DFT results

CaTi2Cu3 (P4/mmm) / SevenNet-0 (machine-learned potential) / mean atomic volume: 16.7 A^3/atom
Ca3PbS4 (P4/mmm, No. 123), under 4 GPa pressure / DFT-PBEsol / lowest zone-center optical phonon frequency (negative if imaginary): 50.32 cm⁻¹
MgIr3 (Imm2, No. 44) / vdW-DF-cx / mean atomic volume: 14.4 A^3/atom
NaSrAlH6 (F-43m, No. 216), sheared by +1.5% between the [001] and [110] axes / DFT-PBEsol / lowest zone-center optical phonon frequency (negative if imaginary): 134.2 cm⁻¹ / average high-frequency dielectric constant: 4.136 / mean long-wavelength refractive index: 2.034
ReAlB4 (P6/mmm, No. 191) / hybrid DFT (HSE06) (remark: without LO-TO splitting) / maximum zone-center phonon frequency (no LO-TO splitting): 917 cm⁻¹
Ti2Ni2Si (Immm, No. 71) / DFT-PBEsol (remark: without LO-TO splitting) / maximum zone-center phonon frequency (no LO-TO splitting): 470 cm⁻¹
HfPt2Ga (P63/mmc, No. 194), ε_biax = +1.5% in the (11-20) plane, all other strains zero / hybrid DFT (HSE06) / lowest zone-center optical phonon frequency (negative if imaginary): 58.33 cm⁻¹
SrAu2 (Fd-3m) / hybrid DFT (HSE06) (remark: doubtful: it includes the strain energy of another functional's geometry) / E_form: -0.53 eV atom⁻¹
Ti2TaW5 (C2/m, No. 12) / DFT (r2SCAN) / mean atomic volume: 16.1 A^3/atom
PdCu3 (I4/mmm, No. 139) / HSE03 / calculated electronic band gap: 0.00 eV; vs lab value: PdCu3 (Fm-3m): band gap = 0 eV (a metal, no gap)
FePtNi4 (P2/m, No. 10) / hybrid DFT (HSE06) / calculated electronic band gap: 0.00 eV
LaZnAl (Imm2) / SevenNet-0 (machine-learned potential) / mean atomic volume: 23.5 A^3/atom
Rh2CdCu3 (Cmmm, No. 65), constrained to the Rh2CdZn3 lattice / DFT (r2SCAN) / mean nearest-neighbour distance: 2.627 angstrom / average distance from the Cu site to its 12 nearest neighbors: 2.745 angstrom
TiPtIn (P63/mmc, No. 194) / TM / E_form: -0.59 eV atom⁻¹
TiIrSi (Pnma, No. 62) / DFT (r2SCAN) / mean atomic volume: 14.5 A^3/atom
Li2SrOsO6 (Fm-3m) / DFT (r2SCAN) / mean atomic volume: 15.2 A^3/atom
Sn2Te5 (C2/m, No. 12) / WC (remark: doubtful: it includes the strain energy of another functional's geometry) / E_form: -0.06 eV atom⁻¹
NaSnSb (R3m, No. 160) / DFT-PBEsol (remark: doubtful) / lowest zone-center optical phonon frequency (negative if imaginary): 108.9 cm⁻¹
Nb (Fd-3m) / AM05 / mean atomic volume: 18.5 A^3/atom; vs lab value: Nb (Im-3m): volume = 17.98 Å³/atom (diffraction)
Co2AlSi2 (P-3m1, No. 164), (10-10) in-plane biaxial strain of -0.75% / DFT-PBEsol / electronic DOS in a window of about ±0.2 eV centered on the Fermi energy: 0.292 states/eV per atom / strain energy per atom: 1.839 meV per atom / mean in-plane stress (negative in compression): -3.304 GPa
Hf2NbC3 (P-3m1, No. 164) / hybrid DFT (HSE06) (remark: doubtful: it includes the strain energy of another functional's geometry) / E_form: -0.95 eV atom⁻¹
ZnAl2O4 spinel (Fd-3m), -1.5% uniaxial strain along [110] / hybrid DFT (HSE06) / mean atomic volume: 9.4 A^3/atom; vs lab value: unstrained ZnAl2O4 (Fd-3m): volume = 9.46 Å³/atom (diffraction)
SnPbZn2SeTe3 (Pm, No. 6), constrained to the SnPbCd2SeTe3 lattice / hybrid DFT (HSE06) / mean nearest-neighbour distance: 2.757 angstrom / average distance from the Zn site to its 4 nearest neighbors: 2.703 angstrom
LuRu3B (Pm-3m, No. 221), constrained to the HfRu3B lattice / MS2 / calculated electronic band gap: 0.00 eV